{"formula": "ScAl3O6", "sg": "R3", "xc": "MACE-MPA-0+D3(BJ) (machine-learned potential)", "remark": "without LO-TO splitting", "highest zone-center phonon frequency [cm-1]": 726}
{"formula": "Mn2IrPd", "sg": "C2/m", "case": "-1% biaxial strain in the (001) plane", "xc": "PBEsol", "net magnetic moment [μB/atom]": 0.00}
{"formula": "Ga3AlN4", "sg": "P-43m", "xc": "GFN1-xTB (tight binding)", "volume [Å³/atom]": 12.8}
{"formula": "Hf2Zr2Ti3N7", "sg": "R3m", "xc": "PET-OMAD-S (machine-learned potential)", "elastic constant C44 [GPa]": 186.4, "Poisson's ratio (Hill average)": 0.256, "longitudinal speed of sound in a polycrystal [km/s]": 7.120, "transverse speed of sound in a polycrystal [km/s]": 4.079, "elastic Debye temperature [K]": 614.0}
{"formula": "Na2Mn3VO8", "sg": "R-3m", "xc": "PBEsol", "net magnetic moment [μB/atom]": 0.70}
{"formula": "HfTaSi", "sg": "Pnma", "xc": "PET-OMat-S (machine-learned potential)", "volume [Å³/atom]": 17.7}
{"formula": "SnPtS4", "case": "freestanding sheet, biaxial in-plane strain ε = +3.6%", "xc": "GLLB-SC", "calculated band gap [eV]": 2.36}
{"formula": "ZnSiCS", "sg": "P3m1", "xc": "PBEsol", "bulk modulus [GPa]": 137}
{"formula": "Ga3Ge", "sg": "C2/m", "xc": "r2SCAN", "density of states within about 0.2 eV of the Fermi level [states/eV per atom]": 0.383}
{"formula": "Mg6CdZnO8", "sg": "C2/m", "xc": "MACE-MPA-0 (machine-learned potential)", "volume [Å³/atom]": 10.2}
{"formula": "MgInAlO4", "sg": "Imma", "xc": "r2SCAN", "mean electron effective mass [m_e]": 0.32}
{"formula": "GaBi (gallium bismide)", "sg": "P4/nmm", "case": "lattice parameters set to InBi values", "xc": "PBE", "density of states within about 0.4 eV of the Fermi level [states/eV per atom]": 0.433}
{"formula": "Ru7B3", "sg": "P63mc", "case": "-2% biaxial strain in the (10-10) plane", "measured": "unstrained Ru7B3 (P63mc): volume = 11.37 Å³/atom (diffraction)", "xc": "PBEsol", "volume [Å³/atom]": 11.0}
{"formula": "ZrSi2O6", "sg": "C222", "case": "at 12 GPa", "xc": "PET-OMat-S (machine-learned potential)", "volume [Å³/atom]": 14.4}
{"formula": "Sb6SeTe8", "sg": "Cm", "xc": "PET-OMat-S+D3(BJ) (machine-learned potential)", "remark": "without LO-TO splitting", "highest zone-center phonon frequency [cm-1]": 163}
{"formula": "Cs2PbSnI6", "sg": "P4/mmm", "xc": "PBE", "formation energy [eV/atom]": -1.11}